{"compound": "Sr2GeO4", "space_group": "P2_1/c, monoclinic", "method": "DFT-r2SCAN", "volume [Å³ per atom]": 14.9}
{"compound": "Ca2In2SeS4", "space_group": "P-3m1, trigonal", "method": "r2SCAN+rVV10", "volume [Å³ per atom]": 25.6}
{"compound": "α-Bi2Te3", "method": "r2SCAN+rVV10", "volume [Å³ per atom]": 35.0, "expt.": "volume 33.87 Å³/atom (diffraction)"}
{"compound": "Cu2CdSiTeSe3", "space_group": "Cm, monoclinic", "method": "DFT-r2SCAN", "volume [Å³ per atom]": 23.7}
{"compound": "Ra2La2O5", "space_group": "Cmce, orthorhombic", "method": "DFT-HSE06", "volume [Å³ per atom]": 18.1}
{"compound": "SmI3·9H2O", "space_group": "Pmmn, orthorhombic", "method": "HSE06+D3", "volume [Å³ per atom]": 12.8, "expt.": "volume 13.13 Å³/atom (diffraction)"}
{"compound": "GaSi3C3N", "space_group": "Pm, monoclinic", "method": "DFT-r2SCAN", "volume [Å³ per atom]": 10.5}
{"compound": "Mo3Al2Si4", "space_group": "C222", "method": "DFT-r2SCAN", "volume [Å³ per atom]": 13.9}
{"compound": "Cu2ZrTe3", "space_group": "C2/m, monoclinic", "method": "DFT-r2SCAN", "volume [Å³ per atom]": 25.4}
{"compound": "La3Ga5O12", "space_group": "Ia-3d, cubic", "method": "r2SCANh", "volume [Å³ per atom]": 12.6}
{"compound": "KNaO", "space_group": "P4/nmm, tetragonal", "method": "DFT-r2SCAN", "volume [Å³ per atom]": 16.1}
{"compound": "Rh3Tl2S2", "space_group": "R-3m, rhombohedral", "method": "DFT-r2SCAN", "volume [Å³ per atom]": 18.9}
{"compound": "LaLu3S6", "space_group": "P2_1/m, monoclinic", "method": "DFT-r2SCAN", "volume [Å³ per atom]": 22.9}
{"compound": "SrAg2SnSe4", "space_group": "I222, orthorhombic", "method": "r2SCAN+rVV10", "volume [Å³ per atom]": 26.5}
{"compound": "AgCoPO4", "space_group": "P-1, triclinic", "method": "r2SCAN+U", "volume [Å³ per atom]": 11.7, "expt.": "volume 11.54 Å³/atom (diffraction)"}
{"compound": "Ce3SbAs2", "space_group": "Immm", "method": "r2SCAN+rVV10", "volume [Å³ per atom]": 29.7}
{"compound": "inverse perovskite Ca3PbO", "method": "DFT-r2SCAN", "volume [Å³ per atom]": 22.6, "expt.": "volume 22.77 Å³/atom (diffraction)"}
{"compound": "WMo4", "space_group": "C2/m, monoclinic", "method": "DFT-r2SCAN", "volume [Å³ per atom]": 15.7}
{"compound": "Ho5Pt2Te2", "space_group": "Cmce", "method": "DFT-HSE06", "volume [Å³ per atom]": 25.8}
{"compound": "B1 YBi", "method": "DFT-r2SCAN", "volume [Å³ per atom]": 31.6}
{"compound": "SrUO2(SeO3)2", "space_group": "P-1", "method": "HSE06+D3", "volume [Å³ per atom]": 15.8, "expt.": "volume 16.19 Å³/atom (diffraction)"}
{"compound": "Mn2InCr3Se8", "space_group": "R-3m, rhombohedral", "method": "DFT-PBEsol", "volume [Å³ per atom]": 21.3}
{"compound": "Bi2MgSnO6", "space_group": "R3, rhombohedral", "method": "r2SCAN+rVV10", "volume [Å³ per atom]": 13.1}
{"compound": "DyAl2Si2", "space_group": "P-3m1, trigonal", "method": "DFT-r2SCAN", "volume [Å³ per atom]": 19.9, "expt.": "volume 19.93 Å³/atom (diffraction)"}